{"compound": "Sc3InGa2N6", "space_group": "#8", "system": "O_N defect (next to 1 Ga and 5 Sc), 1 in 12", "method": "PBE", "calculated widest gap near the Fermi level [eV]": 1.387, "calculated gap between filled and empty levels [eV]": 0.000}
{"compound": "rocksalt RbF", "space_group": "#225", "system": "(001) surface, 17.2 Å film", "method": "PBE", "electron affinity [eV]": 0.81}
{"compound": "K4ZnP2", "space_group": "#166", "method": "r2SCAN", "mean electronic relative permittivity": 4.262}
{"compound": "TiMoAl6", "space_group": "#12", "system": "(010) surface, 7.6 Å film", "method": "LDA", "work function [eV]": 4.52}
{"compound": "ZrTiGe2Si2", "space_group": "F222", "system": "(110) surface, 8.8 Å film", "method": "PBE", "surface energy [J/m2]": 1.78}
{"compound": "epsilon-Ag3Sn", "space_group": "Pmmn", "system": "(100) surface, 9.6 Å film", "method": "PBEsol", "remark": "doubtful", "work function [eV]": 4.55}
{"compound": "PdNiGeSi", "space_group": "#26", "method": "PBE", "lattice constant a [Å]": 3.467, "lattice constant b [Å]": 6.057, "lattice constant c [Å]": 5.484, "density [g/cm³]": 7.665, "mean distance to the nearest neighbour [Å]": 2.375, "shortest distance between two atoms [Å]": 2.357}
{"compound": "Sb4SeTe5", "space_group": "#8", "system": "atomically thin sheet, 1 layer", "method": "PBE0@PBE", "calculated smallest direct gap [eV]": 1.726}
{"compound": "Ga4AlP5", "space_group": "R3m", "system": "(11-20) surface, 7.7 Å film", "method": "HSE06", "ionization energy [eV]": 5.88}
{"compound": "InGaNAs", "space_group": "#156", "system": "(11-20) surface, 5.6 Å film", "method": "LDA", "ionization energy [eV]": 5.33}
{"compound": "AlPS2Se2", "space_group": "P-4", "method": "PBE0", "calculated widest gap near the Fermi level [eV]": 3.394, "calculated gap between filled and empty levels [eV]": 3.394}
{"compound": "WNb3", "space_group": "#47", "system": "Re_Nb defect (site 2 of 3), under -0.8% of biaxial strain in the (100) plane ({110} on the underlying cubic axes), 1 in 24", "method": "WC", "remark": "doubtful: it includes the strain energy of another functional's geometry", "substitution energy [eV]": -0.81}
{"compound": "TiSi", "space_group": "#65", "system": "(100) surface, 10.8 Å film", "method": "PBEsol", "mean distance to the nearest neighbour [Å]": 2.610, "distance between the film's outermost nuclei [Å]": 9.106, "shortest distance between two atoms [Å]": 2.586}
{"compound": "NiSe", "space_group": "#129", "method": "PBE+D3(BJ)", "formation energy [eV/atom]": -0.22, "lab value": "NiSe (phase not stated): formation enthalpy -74.893 kJ/mol"}
{"compound": "alpha-quartz-type BeF2", "system": "(0001) surface, 12.2 Å film", "method": "r2SCAN", "surface energy [J/m2]": 0.95}
{"compound": "Ni2GeSi", "space_group": "#4", "system": "(100) surface, 9.3 Å film", "method": "r²SCAN+rVV10", "density of states within about 0.2 eV of the Fermi level [states/eV per atom]": 0.378}
{"compound": "Mg3SSeTe", "space_group": "#156", "system": "(11-20) surface, 10.6 Å film", "method": "PBEsol", "surface energy [J/m2]": 0.40}
{"compound": "Hf2TiZr3N4", "space_group": "#8", "method": "LAK", "density of states within about 0.4 eV of the Fermi level [states/eV per atom]": 0.488}
{"compound": "GaAl2As3", "space_group": "P3m1", "system": "neutral Ga interstitial, 24-atom cell", "method": "r2SCAN", "largest shift of a host atom [Å]": 0.185}
{"compound": "Hg2ZnTe3", "space_group": "#5", "system": "Ag_Hg defect, 1 in 8", "method": "r2SCAN", "substitution energy [eV]": 0.59}
{"compound": "In2Ga3PAs4", "space_group": "#119", "method": "PBEsol", "lattice constant a [Å]": 4.093, "lattice constant c [Å]": 29.00}
{"compound": "W2MoN3", "space_group": "#8", "system": "(010) surface, 5.7 Å film", "method": "r²SCAN+D3(BJ)-ATM", "work function [eV]": 4.53}
{"compound": "MgIn2S4", "space_group": "#227", "method": "PBEsol", "volume [Å³/atom]": 22.2, "lab value": "volume 21.80 Å³/atom (diffraction)"}
{"compound": "SiO2", "space_group": "#152", "system": "neutral V_Si defect, 27-atom cell", "method": "LDA", "remark": "doubtful: the moment doesn't fit the electron count, so bands are partly filled on this k-mesh", "calculated widest gap near the Fermi level [eV]": 4.069, "calculated gap between filled and empty levels [eV]": 0.000, "lab value": "undoped SiO2 (α-quartz, P3121): band gap 8.9 eV"}
{"compound": "zincblende AlN", "method": "PBEsol", "calculated band gap [eV]": 3.19, "lab value": "band gap 5.34 eV (zinc blende, indirect)"}
{"compound": "WMo7N8", "space_group": "#8", "system": "neutral V_Mo defect (site 5 of 5), 32-atom cell", "method": "r2SCAN", "density of states within about 0.4 eV of the Fermi level [states/eV per atom]": 0.373}
{"compound": "HfTiO4", "space_group": "#26", "method": "PBEsol", "static dielectric constant": 14.9, "lab value": "HfTiO4 (alloy, Pbcn): static permittivity 33 (293 K, dielectric measurement at 1 kHz)"}
{"compound": "Ge3Si5C5Sn3", "space_group": "Pm", "system": "B substituting for C (site 5 of 5), 10% B", "method": "r2SCAN", "lattice constant a [Å]": 6.274, "lattice constant b [Å]": 3.447, "lattice constant c [Å]": 12.04, "mean distance from the doped site to its nearest neighbour [Å]": 1.916, "change in volume per atom [%]": 0.587}
{"compound": "GaAl2P3", "space_group": "#156", "system": "(11-20) surface, 7.7 Å film", "method": "revPBE", "electron affinity [eV]": 4.11}
{"compound": "NiGaS2BrCl", "system": "atomically thin sheet", "method": "LDA", "remark": "doubtful", "work function [eV]": 5.84}
{"compound": "Ca3P2O8", "space_group": "R-3m", "method": "revTPSS", "remark": "doubtful: it includes the strain energy of another functional's geometry", "formation energy [eV/atom]": -2.90, "lab value": "Ca3P2O8 (β (low-temperature form), R3c): formation enthalpy -984.9 kcal/mol, or -3.285 eV/atom (298 K)"}
{"compound": "chalcopyrite AgGaS2", "space_group": "I-42d", "system": "(110) surface, 6.1 Å film", "method": "vdW-DF", "remark": "doubtful: it includes the strain energy of another functional's geometry", "surface energy [J/m2]": 0.48}